Simulation summary

When MgIn3 (P4/mmm) (started as P4/mmm) is calculated with PBE+D3(BJ), the mean atomic volume is 24 A^3/atom. In experiments on unstrained CsCu2Cl3 (Cmcm), the volume is 26.35 Å³/atom (diffraction). We ran DFT (PBEsol) on CsCu2Cl3 (Cmcm) (-0.8% (001) biaxial strain) and found that its mean atomic volume is 25 A^3/atom.